First-principles data

Task: estimate the PET-OMat-S (machine-learned potential) result for ordered MgS$_{0.5}$Se$_{0.5}$ (P3m1, no. 156).
Answer: c$_{44}$ 15.09 GPa, ν$_{VRH}$ 0.351, polycrystalline longitudinal sound velocity 5.172 km s⁻¹, transverse sound velocity v$_t$ of the polycrystalline aggregate 2.480 km s⁻¹ and Debye temperature from elastic constants 284.0 K

Task: estimate the PBE result for zinc silicon nitride (P3m1, no. 156) (remark: doubtful).
Answer: formation energy -0.5 eV atom⁻¹

Q: What does r2SCAN give for Cu$_4$Al$_3$ (C2/m, no. 12) (-1% equibiaxial strain in (001))?
A: The DOS near E$_F$ (about ±0.2 eV) is 0.225 states/eV per atom, the total energy per atom referenced to zero strain is 0.950 meV/atom and the average in-plane stress (tensile positive) is -1.683 GPa.

Task: estimate the PBEsol result for a sheet of As2Sb2S3Te2Se.
Answer: calculated lowest direct band-gap energy E$_{dir}$ 0.829 eV

Q: What does PBE give for Ba$_2$IrO$_4$ (I4/mmm, no. 139) (uniaxially strained by +3% along [100])?
A: The volume is 16 A^3/atom.

Task: estimate the GW (G0W0 from PBE) result for ScVAs$_2$Br$_2$ (Pm, no. 6) (uniaxially strained by +1.5% along [010]).
Answer: calculated lowest direct band-gap energy E$_{dir}$ 1.103 eV

Q: What does r2SCAN give for CsRb$_3$MnO$_4$ (P-1, no. 2)?
A: The max. atomic spin moment m$_s$ is 2.710 Bohr magnetons.

Q: What does LDA give for rock-salt MnS (Fm-3m) (on the lattice of CdS) (remark: without LO-TO splitting)?
A: The top zone-centre optical mode is 67 1/cm.
Experimentally, unstrained MnS (rock salt, Fm-3m) has a highest zone-centre phonon of 185 cm⁻¹ (infrared reflectance).

Task: estimate the PET-OMat-S (machine-learned potential) result for ordered TiGa$_{0.5}$Al$_{0.5}$ (Cmmm, no. 65) (uniaxially strained by +0.75% along [010]).
Answer: volume 16 A^3/atom

Q: What does PET-OMat-S (machine-learned potential) give for MnFe$_2$Pt$_4$Ni$_5$ (Pmm2, no. 25) (uniaxially strained by -3% along [100])?
A: The volume is 13 A^3/atom.

Task: estimate the MACE-MPA-0+D3(BJ) (machine-learned potential) result for Ba$_2$Zr$_6$BCl$_{17}$ (I4/m, no. 87) (P = 1.5 GPa).
Answer: volume 24 A^3/atom
As measured, Ba2Zr6BCl17 (I4/m) at ambient pressure has a volume of 25.01 Å³/atom (diffraction).

Q: What does PBEsol give for HfZrO4 (Pc) (+2.4% uniaxial strain along [010])?
A: The cell length a is 4.994 Å, the lattice constant b is 5.363 Å, the cell parameter along the c axis is 5.030 Å, the D$_{calc}$ is 8.226 g/cm^3, the mean nearest-neighbour distance is 2.062 Å and the shortest Hf–X distance (X in the first shell) is 2.038 Å.

Task: estimate the PBEsol result for CoAgCu$_2$ (P2, no. 3).
Answer: formation energy 0.3 eV atom⁻¹

Task: estimate the r2SCAN result for Al3Te2S (I4/mmm) (at 3 GPa).
Answer: volume 22 A^3/atom

Task: estimate the LDA result for ordered Cs$_{0.5}$Na$_{0.5}$F (P4/mmm, no. 123).
Answer: volume 20 A^3/atom

Task: estimate the rigid-ion Morse (force field) result for rutile SnO2 (P42/mnm) (+2.25% shear strain between [100] and [001]).
Answer: total energy per atom referenced to zero strain 2.372 meV/atom and tangential stress 2.819 GPa

Task: estimate the PBE result for W3Mo5N8 (Cm).
Answer: volume 10 A^3/atom

Q: What does PBE give for Si$_3$CSn$_2$ (P3m1, no. 156)?
A: The DOS near E$_F$ (about ±0.2 eV) is 0.233 states/eV per atom.

Q: What does PBEsol give for NaLa$_2$FeO$_6$ (R-3, no. 148)?
A: The conduction-band effective mass is 1.36 m0.

Q: What does PBEsol give for calcite-type gallium borate (biaxially strained by +3% in the (10-10) plane, cell otherwise fixed) (remark: doubtful)?
A: The harmonic mean of the directional hole effective masses is 1.353 m0.

Task: estimate the LDA (VWN) result for Pt2GeSi (P21/m).
Answer: DOS near E$_F$ (about ±0.2 eV) 0.263 states/eV per atom

Task: estimate the PBE result for Nb$_5$C$_2$N$_3$ (R-3m, no. 166) (-0.5% equibiaxial strain in (10-10)).
Answer: volume 11 A^3/atom

Q: What does PET-OMat-S (machine-learned potential) give for SmCe (P4/mmm)?
A: The Voigt–Reuss–Hill shear modulus is 20.44 GPa, the E$_{VRH}$ is 49.69 GPa, the c$_{11}$ is 59.79 GPa, the c$_{12}$ is -0.69 GPa, the c$_{13}$ is 24.03 GPa and the c$_{33}$ is 52.13 GPa.

Q: What does PBE give for MnMg$_2$S$_3$ (I-4m2, no. 119)?
A: The max. atomic spin moment m$_s$ is 4.497 Bohr magnetons.